First-principles data

perovskite Ti3AlC, uniaxial [110] strain of +0.75% by DFT (PBEsol) → average volume per atom 14.3 Å³/atom
rhombohedral RbK2Cu3P2 (rubidium potassium copper phosphide) in R-3m, No. 166 by MACE-MPA-0 (machine-learned potential) → average volume per atom 24.7 Å³/atom
tetragonal Au2Cu2TiS4 (gold copper titanium sulfide) in I-42m, No. 121 by HISS → average volume per atom 19.7 Å³/atom
cubic intermetallic Mo3Rh in Pm-3n, No. 223 by DFT-LDA → average volume per atom 14.7 Å³/atom
L12 Pd3Sn in Pm-3m, +3.6% biaxial strain in the (001) plane by DFT (PBEsol) → average volume per atom 16.2 Å³/atom [experiment: unstrained Pd3Sn (Pm-3m): volume 15.71 Å³/atom (diffraction)]
orthorhombic Ca2CdTe2S in Immm, No. 71 by optB88-vdW → average volume per atom 28.3 Å³/atom
rhombohedral LaYS2 (lanthanum yttrium sulfide) in R-3m, No. 166 by DFT (PBEsol) → average volume per atom 22.3 Å³/atom
trigonal ZrMoWO8 (zirconium molybdenum tungsten oxide) in P3m1, No. 156 by PET-OMat-S+D3(BJ) (machine-learned potential) → average volume per atom 16.9 Å³/atom
CuSbS in Pmn21 by DFT (PBEsol) → average volume per atom 19.0 Å³/atom
orthorhombic intermetallic CsAg2Bi in Pmmn, No. 59 by HSE06 hybrid DFT → average volume per atom 35.3 Å³/atom
rock salt hafnium(IV) carbide, +1% biaxial strain parallel to (111) by HISS+SOC → average volume per atom 12.6 Å³/atom
trigonal HgBiAs (mercury bismuth arsenide) in P3m1, No. 156 by r²SCAN+SOC → average volume per atom 27.9 Å³/atom
Ti2Pt2Pd2InAl in P-4m2 by DFT (PBEsol) → average volume per atom 15.5 Å³/atom
monoclinic Lu2BiAsO8 in C2, No. 5, +1.2% biaxial strain parallel to (001) by PET-OMat-S (machine-learned potential) (remark: doubtful: the cells may differ in a second way, such as a distortion that only some of them made, so their differences needn't come from the stated change) → average volume per atom 12.4 Å³/atom
CaZnGe in P63/mmc by DFT-LDA → average volume per atom 20.2 Å³/atom
orthorhombic ordered W0.75Mo0.25Ta2 in Immm, No. 71, at 16 GPa by PET-OMAD-S (machine-learned potential) → average volume per atom 15.7 Å³/atom
tetragonal AlBN2 in P-4m2, No. 115 by rSCAN → average volume per atom 8.0 Å³/atom
orthorhombic intermetallic Cu2In in Cmcm, No. 63 by DFT (PBEsol) → average volume per atom 14.7 Å³/atom
cubic intermetallic CoNi3Mn4 in Im-3m, No. 229 by r2SCAN meta-GGA → average volume per atom 12.2 Å³/atom
tetragonal intermetallic ZrAgAl in I4mm, No. 107 by DFT (PBEsol) → average volume per atom 17.8 Å³/atom
trigonal Ca2AsH in P-3m1, No. 164 by DFT-LDA → average volume per atom 23.3 Å³/atom
rhombohedral InSb3Se2Te4 in R3m, No. 160 by r²SCAN+D3(BJ) → average volume per atom 30.5 Å³/atom
tetragonal intermetallic MoPtZn in P4mm, No. 99 by r²SCAN+SOC → average volume per atom 14.7 Å³/atom
TiCuAl2 in Fm-3m by r²SCAN+D3(BJ)-ATM → average volume per atom 14.4 Å³/atom